Calculated properties

* Na2H2ClF3 (Pm), +3% biaxial strain in the (001) plane: HSE06+BSE Eb (lowest direct exciton) 1.590 eV, photon energy of the first optically allowed exciton resonance 4.669 eV, index of refraction n at a wavelength of 589 nm accounting for electron-hole attraction 1.471
* Al2 O3 (R-3, rhombohedral): HSE06+BSE Eb (lowest direct exciton) 0.669 eV, photon energy of the first optically allowed exciton resonance 7.258 eV, index of refraction n at a wavelength of 589 nm accounting for electron-hole attraction 1.740; vs measured: Al2 O3 (R-3c): exciton binding = 0.13 eV (from a model of the critical points, by vacuum ultraviolet spectroscopy); Al2 O3 (phase not stated): refractive index = 1.76 (mean index)
* C1 Mg1 N2 (R-3m, rhombohedral), (0001)-plane biaxial strain: +2%: G0W0+BSE Eb (lowest direct exciton) 1.260 eV, index of refraction n at a wavelength of 589 nm accounting for electron-hole attraction 1.850
* Al1 B1 N2 (Pmn21, orthorhombic), (001)-plane biaxial strain: -0.5%: HSE06+BSE Eb (lowest direct exciton) 0.362 eV, index of refraction n at a wavelength of 589 nm accounting for electron-hole attraction 2.193
* Lu2 O6 W1 (I-42m, tetragonal): HSE06+BSE (remark: doubtful) Eb (lowest direct exciton) 1.478 eV, photon energy of the first optically allowed exciton resonance 4.715 eV, index of refraction n at a wavelength of 589 nm accounting for electron-hole attraction 2.013
* Cs1 F1 H2 Sr1 (P4/mmm, tetragonal), (001)-plane biaxial strain: +2%: HSE06+BSE Eb (lowest direct exciton) 0.774 eV, photon energy of the first optically allowed exciton resonance 3.048 eV, index of refraction n at a wavelength of 589 nm accounting for electron-hole attraction 1.930
* Br1 C3 N1 (P21/m, monoclinic), same cell size and shape as C3ClN: HSE06+BSE Eb (lowest direct exciton) 2.123 eV
* Ca1 O8 Te1 Zr2 (Cmmm, orthorhombic), +3% equibiaxial strain in (001), other strain components zero: HSE06+BSE Eb (lowest direct exciton) 0.781 eV, index of refraction n at a wavelength of 589 nm accounting for electron-hole attraction 2.082
* CdHfF6 (Fm-3m): HSE06+BSE Eb (lowest direct exciton) 2.269 eV, photon energy of the first optically allowed exciton resonance 6.677 eV, index of refraction n at a wavelength of 589 nm accounting for electron-hole attraction 1.504
* Be2 Br6 Cs1 K1 (Cm, monoclinic), (100)-plane biaxial strain: -0.75%: HSE06+BSE Eb (lowest direct exciton) 0.695 eV, photon energy of the first optically allowed exciton resonance 5.067 eV, index of refraction n at a wavelength of 589 nm accounting for electron-hole attraction 1.866
* m-LaNbO4: HSE06+BSE (remark: doubtful) Eb (lowest direct exciton) 0.759 eV, photon energy of the first optically allowed exciton resonance 4.909 eV, index of refraction n at a wavelength of 589 nm accounting for electron-hole attraction 2.199; vs measured: refractive index = 2.2 (at 589 nm, greatest principal value)
* F6 Fe1 In1 (R-3, rhombohedral): G0W0+BSE (remark: not the ground state) Eb (lowest direct exciton) 3.069 eV, photon energy of the first optically allowed exciton resonance 6.994 eV, index of refraction n at a wavelength of 589 nm accounting for electron-hole attraction 1.460